Computed values

PBE gives the (0001) face of hexagonal Gd2O3 (17.9 Å thick layer) an ionisation energy of 5.9 eV.

PBE predicts that the (11-20) face of rhombohedral indium aluminum oxide InAlO3 (R3c, #161) (7.7 Å thick layer) has a calculated smallest direct gap of 1.817 eV.

PET-OMat-S (machine-learned potential) gives the (11-20) surface of Al5PAs3Sb (R3m) (4.0 Å film) a surface energy γ of 0.5 J m⁻².

revPBE+D3(BJ) predicts that the (001) face of orthorhombic Ag-Cu-Al compound Ag2CuAl2 (Immm, #71) (13.6 Å thick layer) has a WF of 4.1 eV.

PET-MAD-S 1.6+D3(BJ) (machine-learned potential) predicts that tetragonal rubidium calcium arsenide Rb5Ca2As3 (I4/mmm, #139) has a G_VRH of 14.36 GPa, a modulus of elasticity (Hill average) of 35.46 GPa, a single-crystal elastic constant C11 of 43.91 GPa, a single-crystal elastic constant C12 of 14.70 GPa, a single-crystal elastic constant C13 of 10.66 GPa and a single-crystal elastic constant C33 of 41.37 GPa.

HSE06 predicts that a 2D sheet of ordered CrICl0.5Br1.5 (remark: doubtful: it includes the strain energy of another functional's geometry) has a ΔE_mix vs. isostructural 2D Cr2Cl3Br3 and 2D Cr2I3Br3 of 0.864 meV per atom.

PBEsol gives the (11-20) face of rhombohedral ordered Ge0.5Sn0.5S0.5Se0.5 (R3m, #160) (8.0 Å thick layer) a surface energy γ of 0.3 J m⁻².

PW91 predicts that the (001) face of clinoenstatite-type MgGeO3 (7.6 Å thick layer) has a calculated smallest direct gap of 1.896 eV. In the lab, bulk MgGeO3 (Pbca) shows an optical gap of 5.68 eV (polycrystal, 295 K, diffuse reflectance).